First-principles data

According to MACE-MPA-0+D3(BJ) (machine-learned potential), orthorhombic PZO (PbZrO₃) (space group Pnma) has a mean atomic volume of 14 Å³ per atom. Experiment gives PbZrO3 (Pbam) a volume of 14.27 Å³/atom (100 K, diffraction).